Computed values

Ba₂Ir₂SnSi (P4mm, No. 99), neutral Ir-site vacancy, 24-atom cell / OFR2 / density of states within about 0.4 eV of the Fermi energy: 0.606 states/eV per atom
Cu₄ZnHgSn₂Se₄Te₄ (Amm2, No. 38) / MACE-MPA-0 (machine-learned potential) / polycrystalline transverse sound velocity: 1.648 km/s / ΘD (elastic): 182.3 K
Ca₂Sc₂AlZn₇ (Pm, No. 6), far pair / WC (remark: doubtful: the average over energy may be far from the value at the Fermi level itself, and can even change the other way) / density of states within about 0.4 eV of the Fermi energy: 0.592 states/eV per atom
alpha-elemental iron, (110) surface, 5.9 Å film / DFT-r2SCAN / WF: 4.88 eV; vs expt.: work function 5.12 eV ((110) face)
K₃ScH₂F₄ (C2/m, No. 12) / r2SCAN+rVV10 (remark: doubtful) / conduction-band effective mass: 6.93 m_0
Ga3Al2PAs4 (Cm), (010) surface, 4.0 Å film / DFT-PBEsol / IP: 5.47 eV
Ba4Pb2HfO8 (I4/mmm) / DFT-HSE06 / mean atomic volume: 19.7 Å³ per atom
MgLa₄Cu (P4/mmm, No. 123), (101) surface, 10.6 Å film / DFT-PBEsol / density of states within about 0.2 eV of the Fermi energy: 1.231 states/eV per atom
Sr₆PtBi₂ (P-62m, No. 189) / DFT-HSE06 (remark: doubtful: it includes the strain energy of another functional's geometry) / E_f: -0.76 eV atom⁻¹
calcium carbonate-IIIb / DFT-HSE06 / computed widest gap in the density of states around EF: 7.101 eV / computed highest occupied to lowest unoccupied eigenvalue gap: 7.101 eV
K₂ThSnSe₄ (P2/m, No. 10), neutral interstitial H, 32-atom cell / r2SCAN+rVV10 (remark: doubtful) / total magnetization of the cell: 0.489 μB / largest local spin magnetic moment μ_spin: 0.053 μB
copper zinc silicon selenide (Pmn2₁, No. 31), Sb-on-Cu substitution, 1 in 8 / r2SCAN+SOC (remark: doubtful: it includes the strain energy of another functional's geometry) / substitution energy E_sub: 2.73 eV
Sr2AlGeAs (P21/m), (100) surface, 14.6 Å film / DFT-HSE06 / surface energy per unit area: 0.33 J/m2
Mo₃Ir₂Cu₃ (R32, No. 155), neutral Ir-site vacancy, 32-atom cell, from the pure elements / r2SCAN+SOC (remark: doubtful: it includes the strain energy of another functional's geometry) / E_form: 3.13 eV
SrPtAs, (11-20)-oriented slab, about 11 Å thick (on the ordered crystal's own axes), with Ca for the outermost Sr / HISS+SOC / computed energy band gap: 0.00 eV
V₂FePt₆ (P-62m, No. 189) / TM (remark: not the ground state) / net magnetization: 0.31 μ_B/atom